Calculated properties

GeSi5 (P3m1), +1.2% uniaxial strain along [11-20] | B3LYP | calculated smallest direct gap 1.898 eV
NiSiS (Pca21) | M06-HF | calculated smallest direct gap 5.911 eV
Rb2AuBi (Cmcm) | LDA | calculated smallest direct gap 0.823 eV
zinc indium aluminum oxide (Zn4InAlO7) (P63/mmc, hexagonal) | mBJ | calculated smallest direct gap 2.928 eV
CuPS3 (P42/mnm, tetragonal), at 1 GPa | HSE06 | calculated smallest direct gap 2.528 eV | hole mass (harmonic mean over directions) 1.195 m_e [experiment: CuPS3 (P42/mnm) at ambient pressure: band gap 2.2 eV (298 K, UV-vis diffuse reflectance)]
copper cadmium indium selenide (Cu2CdIn2Se5) (Cm, monoclinic), biaxially strained by +1.6% in the (001) plane | PBE0 | calculated smallest direct gap 1.196 eV
RbCdInI4Br2 (C2), -0.75% biaxial strain in the (001) plane | DD-RSH-CAM | calculated smallest direct gap 4.147 eV
4H-SiC (P63mc), started as P63mc | LDA | calculated smallest direct gap 3.398 eV [experiment: SiC (3C, F-43m): smallest direct gap 6.0 eV (298 K)]
C6H4ClNO2 (P-1, triclinic) | LDA | calculated smallest direct gap 3.343 eV
UCdO4 (R-3m), +3% biaxial strain in the (0001) plane | mBEEF | calculated smallest direct gap 2.317 eV
Br4Rb2S (I4/mmm, tetragonal) | rMS-RPBEl | calculated smallest direct gap 2.401 eV
F3K3O3Te (R3, rhombohedral) | GGA-PBEsol | calculated smallest direct gap 2.697 eV
C3Ge4Si (I-42m, tetragonal), (100) in-plane biaxial strain of +4.5%, no out-of-plane cell relaxation | HSEsol | calculated smallest direct gap 0.807 eV
rubidium magnesium silver telluride (RbMgAgTe2) (Cmme, orthorhombic) | HSE06 | calculated smallest direct gap 2.944 eV
HfW2O8 (hafnium tungstate) (P-3m1, trigonal) | DD-RSH-CAM | calculated smallest direct gap 6.637 eV
potassium calcium hydride (K2CaH4) (I4/mmm, tetragonal) | HSE06 | calculated smallest direct gap 4.656 eV
Sb4N6O (Pnnm) | GGA-PBEsol | calculated smallest direct gap 1.033 eV
NiO6SSr (P312, trigonal), biaxially strained by +0.5% in the (0001) plane | Hartree-Fock | calculated smallest direct gap 11.48 eV
Ta2O5 (C2/m), +3% shear strain between [001] and [010] | HSE06 | calculated smallest direct gap 4.861 eV | median energy of the optical transitions 9.634 eV | energy relative to the unstrained cell 1.196 meV/atom | shear stress 0.704 GPa [experiment: unstrained Ta2O5 (Amm2): band gap 4.0 eV (powder, diffuse reflectance)]
gamma-nitrogen | HSE06+D3(BJ) | calculated smallest direct gap 9.058 eV | hole mass (harmonic mean over directions) 4.271 m_e [experiment: N2 (Pa-3): optical gap 8.5 eV (film, 6 K, VUV absorption)]
In3Ga3P2As4 (P3m1) | TPSSh | calculated smallest direct gap 0.723 eV
CaO8Sb2Sn (C2/m, monoclinic), same cell size and shape as CaSnAs2O8 | HSE06 | calculated smallest direct gap 3.116 eV
S (sulfur) (P3221, trigonal) | HSE06+D3 | calculated smallest direct gap 3.638 eV | hole mass (harmonic mean over directions) 1.642 m_e
Al4AsGa3P6 (R3m, rhombohedral), biaxially strained by +1.2% in the (0001) plane | evGW0@PBEsol | calculated smallest direct gap 2.387 eV